First-principles data

formula, symmetry, case, lab value, functional, remark, result
CH2N4, P1, at 2 GPa, -, rVV10, -, volume 9.3 Å³ per atom
Pt, I4/mmm, -, "Pt (Fm-3m): plasma energy = 6.6 eV (300 K, infrared Drude fit), plasma energy = 5.15 eV (Drude fit by eye to infrared optical constants)", LDA, -, "density of states within about 0.2 eV of the Fermi level 1.122 states/eV per atom; mean Fermi velocity 6.588 10⁵ m/s; Drude plasma energy (mean over directions) 9.985 eV; Drude plasma energy (in the basal plane) 9.760 eV; Drude plasma energy (along c) 10.42 eV; resistivity times mean free path, ρλ (mean over directions) 3.856 10⁻¹⁶ Ω m²"
NaLaHf2O6, R3, -, -, r²SCAN, -, highest zone-centre vibration of the computed cell 813.9 cm⁻¹
RbWF6 (rubidium hexafluorotungstate(V)), R-3, same cell size and shape as RbCrF6, -, HSE06, "doubtful: the cells may be in different spin or electronic states, so their differences needn't come from the stated change", calculated band gap 0.00 eV
ScRh2PtB, P4/mmm, -, -, LDA, -, formation energy -0.79 eV per atom
InAl2NP2, Imm2, -, -, r²SCAN, -, volume 18.3 Å³ per atom
ScRhCuMg, F-43m, -, -, optB88-vdW, -, formation energy -0.46 eV per atom
MgCdSeTe, I2_12_12_1, -, -, revPBE0, -, calculated band gap 2.86 eV
Re3S5Se, P3m1, -, -, LDA, doubtful: it relaxed to a cell whose proportions differ from the given one's by over 8%, calculated band gap 0.00 eV
TaTe4 (tantalum tetratelluride), P4/mcc, +1.6% axial strain in the [001] direction, "unstrained TaTe4 (P4/mcc): band gap = 0 eV (metallic, no gap)", r²SCAN, -, calculated band gap 0.00 eV
RbNaS, P4/nmm, -, volume = 27.78 Å³/atom (diffraction), r²SCAN, -, volume 27.8 Å³ per atom
Nb3WMo4, P4/mmm, -, -, HSE06, -, density of states within about 0.2 eV of the Fermi level 0.446 states/eV per atom
TiMoNi, Fmmm, -, -, HSE06, -, density of states within about 0.2 eV of the Fermi level 0.721 states/eV per atom
Ag2AuSn2, P3m1, same cell size and shape as Pd2AuSn2, -, SOGGA, -, density of states within about 0.2 eV of the Fermi level 0.332 states/eV per atom
KBaBiI6, P312, -, -, PBEsol, doubtful: two programs disagree under PBEsol, electron effective mass 1.17 electron masses
Eu2PdCuP2, P-6m2, -, -, PBEsol, -, formation energy -1.08 eV per atom
KCaAs, P4/nmm, -, -, r2SCAN+D3(BJ), doubtful: it includes the strain energy of another functional's geometry, formation energy -1.04 eV per atom
zinc-blende SiGe, F-43m, +2.4% shear strain between [001] and [110], "Si0.5Ge0.5 (diamond-type random alloy, Fd-3m): highest zone-centre phonon = 490 cm⁻¹ (film, 300 K, Raman scattering)", PET-MAD-S 1.6 (machine-learned potential), without LO-TO splitting, highest zone-center phonon 416 cm⁻¹
smithsonite (zinc(II) carbonate), -, at 6 GPa, -, r²SCAN, -, change in volume -4.088 %
ScInCO, R-3m, -, -, MACE-MPA-0 (machine-learned potential), -, elastic constant C44 27.90 GPa; Poisson's ratio (Hill average) 0.336; longitudinal speed of sound in a polycrystal 5.855 km/s; transverse speed of sound in a polycrystal 2.912 km/s; elastic Debye temperature 400.6 K
Cu2HgSnSe3Te, Cm, "(010) biaxial strain, ε = -0.5%", -, rVV10, -, density of states within about 0.2 eV of the Fermi level 0.090 states/eV per atom
L10 iron platinum, P4/mmm, "uniaxial strain ∥ [100]: +3%, transverse dimensions constant", -, HSE12s, -, calculated band gap 0.00 eV
Nb2MoAl, Ama2, same cell size and shape as W2MoAl, -, HSE06, -, density of states within about 0.2 eV of the Fermi level 0.764 states/eV per atom
Pb3SnO6, R-3, -, -, LDA, -, hole mass (harmonic mean over directions) 1.265 m_e; shear modulus (Hill average) 56.55 GPa; Young's modulus (Hill average) 145.0 GPa; elastic constant C11 204.6 GPa; elastic constant C12 100.1 GPa